First-principles data

Experimentally, LiCu2Si (Fm-3m) has a = 5.776 Å (diffraction). Within DFT-PBEsol, LiCu2Si (Fm-3m) is found to have an a-axis length of 5.6798 Å.

Within DFT-PBEsol, layered hexagonal (held flat) AlN with Zn on 16.7% of the cation sites and Ta on 8.33% of the cation sites (stress-free, one quasi-random Al36Zn8Ta4N48 cell) (remark: not checked against measurements) is found to have an a-axis lattice parameter of 3.351 Å and a cell length c of 4.251 Å.

GaN (wurtzite), B content 2.08% of cation sites (unstressed, disorder represented by a single Ga47BN48 quasirandom cell) was studied in DFT (LDA) (remark: not checked against measurements), where its a-axis lattice parameter equals 3.140 Å and its cell length c equals 5.120 Å.

Within r2SCAN+rVV10, a rutile TiO2 supercell (8 formula units) containing 2 interstitial Li plus 2 Sc substituting for Ti (lowest-energy arrangement identified, zero stress, space group C2, ideal rutile cell setting with a ≤ b) (remark: not checked against measurements) is found to have a cell length a of 4.707 Å, a lattice parameter b of 4.802 Å, a unit-cell dimension c of 2.992 Å, a V/Z of 33.78 Å3 and a maximum deviation of the cell angles from 90° of 2.9 degrees.